Calculated properties

Crystal & Symmetry & Case & experiment & Method & Remark & Result \\
\hline
HT-clinoenstatite MgSiO$_{3}$(001) & - & film thickness 5.0 Å & bulk MgSiO3 (enstatite, Pbca): band gap = 8.8 eV (300 K, normal-incidence specular reflectance) & PBE & - & calculated E$_{g}$^dir 3.228 eV \\
chalcopyrite CuGaSe$_{2}$(110) & - & film thickness 7.9 Å & CuGaSe2 (I-42d): electron affinity = 4 eV & PW91 & - & CBM depth below vacuum 3.84 eV \\
Sr3Fe2O5 & Immm & (010) surface, 3.8 Å film & - & HSE06 & - & largest atomic spin magnetic moment 3.186 μ_B \\
hexagonal WC & P-6m2 & $\mathrm{O_{i}}$[0], supercell of 36 atoms, under carbon-rich conditions & - & PBEsol & - & E$_{f}$ 3.30 eV \\
AuAg3 & P63/mmc & (0001) surface, 11.8 Å film & - & PBEsol & - & γ$_{surf}$ 0.99 J/m2 \\
Cu4Br3Cl & P-43m & - & - & LDA & - & electron effective mass 0.19 m_0 \\
MgZn4O5 & R-3m & - & - & PBE & - & unit-cell parameter a 3.057 Å; c-axis lattice parameter 37.38 Å \\
CaI$_{2}$ & Pnnm & $\mathrm{H_{i}}$[0], supercell of 24 atoms, under calcium-rich conditions & - & PET-OMat-S (machine-learned potential) & - & E$_{f}$ 2.06 eV \\
ordered Sn$_{0.5}$Si$_{0.5}$O$_{2}$(110) & C222$_{1}$ & film thickness 15.3 Å & - & HSE06 & - & calculated electronic band gap 4.27 eV \\
ordered Sn$_{0.125}$Si$_{0.375}$Ge$_{0.5}$ & Cm & $\mathrm{Vac_{Ge}}$[0] (site 8 of 8), 48-atom supercell, referenced to the pure elements & - & rSCAN & doubtful: it includes the strain energy of another functional's geometry & E$_{f}$ 0.87 eV \\
half-Heusler HfNiSi & - & - & - & RPBE & - & calculated E$_{g}$^dir 1.147 eV \\
LaY$_{5}$Nb$_{2}$O$_{14}$ & C2/m & - & - & SevenNet-0+D3(BJ) (machine-learned potential) & - & ΔE$_{f}$ -3.38 eV per atom \\
YScAl$_{2}$O$_{6}$ & R32 & - & - & r2SCAN & - & hole effective mass (harmonic mean over directions) 0.957 m_0; maximum phonon frequency at Γ (simulation cell) 782.6 cm-1 \\
rock-salt SrTe & Fm-3m & - & smallest direct gap = 3.6 eV (optical spectroscopy) & HSEsol & - & calculated E$_{g}$^dir 3.164 eV \\
LiOsO$_{3}$(11-20) & R-3c & film thickness 5.1 Å & - & r2SCAN & - & γ$_{surf}$ 1.41 J/m2 \\
BN & P-6m2 & two-dimensional (2D) nanosheet, 2-layer & BN (cubic, F-43m): electron affinity = -0.3 eV & PBE0@PBE & doubtful & CBM depth below vacuum 0.65 eV \\
B2 FeRh(110) & - & film thickness 10.5 Å & - & PBEsol & - & average nearest-neighbor distance 2.541 Å; film thickness t from the outermost nuclear positions 8.511 Å; shortest interatomic distance 2.486 Å \\
CSi3 & R3m & (11-20) surface, 10.0 Å film & - & WC & - & density of states within about 0.2 eV of the Fermi energy 0.305 states/eV per atom \\
TiOHCl & Pmm2 & - & - & RPBE & - & density of states within about 0.4 eV of the Fermi energy 0.368 states/eV per atom; spin polarisation in the vicinity of the Fermi level 8.38 %; largest atomic spin magnetic moment 0.855 μ_B \\
2H-TaS$_{2}$ & - & two-dimensional (2D) nanosheet, 1 layer thick & - & PET-MAD-S 1.6 (machine-learned potential) & doubtful: it includes the strain energy of another functional's geometry & ΔE$_{f}$ -1.20 eV per atom \\
cubic Na$_{3}$SbSe$_{4}$(001) & - & film thickness 11.1 Å & - & r2SCAN+D4 & doubtful: it includes the strain energy of another functional's geometry & γ$_{surf}$ 0.30 J/m2 \\
Bi$_{2}$Sb$_{4}$Te$_{9}$ & C2/m & two-dimensional (2D) nanosheet, 1 layer thick & - & PBE+D3(BJ) & - & average nearest-neighbor distance 3.025 Å; distance between the outermost atomic planes 7.531 Å; unit-cell parameter a 4.272 Å; b 22.25 Å \\
GeZrO$_{4}$ & P4/nbm & - & GeZrO4 (I41/a): volume = 10.41 Å³/atom (diffraction) & PBE & - & V/N 10.6 A^3/atom \\
Si$_{6}$SnGe$_{5}$ & P31m & - & - & PBE & doubtful: it includes the strain energy of another functional's geometry & ΔE$_{f}$ 0.07 eV per atom \\
FeSiO3 & C2/c & (001) surface, 5.0 Å film & - & PBE0 & - & largest atomic spin magnetic moment 3.446 μ_B \\
TaWMoP$_{3}$ & P3m1 & $\mathrm{As_{P}}$ (next to 3 Ta and 3 W), sublattice concentration 1/12 & - & r2SCAN & - & unit-cell parameter a 3.265 Å; c-axis lattice parameter 9.745 Å; mean distance between the dopant and its 6 nearest neighbours 2.555 Å; relative change in mean atomic volume 0.920 % \\
tolbachite (CuCl2) & C2/m & sheet, 3 layers & - & PBE0 & - & largest atomic spin magnetic moment 0.656 μ_B \\
SnZnTe$_{2}$ & Pm & - & - & PBEsol & - & calculated gap between the highest occupied and lowest unoccupied levels 0.080 eV \\
ZrGa$_{3}$(100) & I4/mmm & film thickness 7.7 Å & - & LDA & doubtful: it includes the strain energy of another functional's geometry & γ$_{surf}$ 1.82 J/m2 \\
ordered Zn$_{0.25}$Cd$_{0.75}$O & P-43m & $\mathrm{Al_{Zn}}$, sublattice concentration 1/4 & undoped Zn0.25Cd0.75O (alloy, Fm-3m): optical gap = 2.8 eV & r2SCAN & - & calculated widest gap in the density of states around E$_{F}$ 0.266 eV; calculated gap between the highest occupied and lowest unoccupied levels 0.000 eV \\
La$_{3}$YO$_{6}$ & P3m1 & $\mathrm{F_{O}}$ (site 2 of 6), F doping level: 5.56% & - & PBE & doubtful & c-axis lattice parameter 12.27 Å \\
orthorhombic GeS & Pnma & - & band gap = 1.65 eV & rev-vdW-DF2 & - & calculated widest gap in the density of states around E$_{F}$ 1.071 eV; calculated gap between the highest occupied and lowest unoccupied levels 1.071 eV \\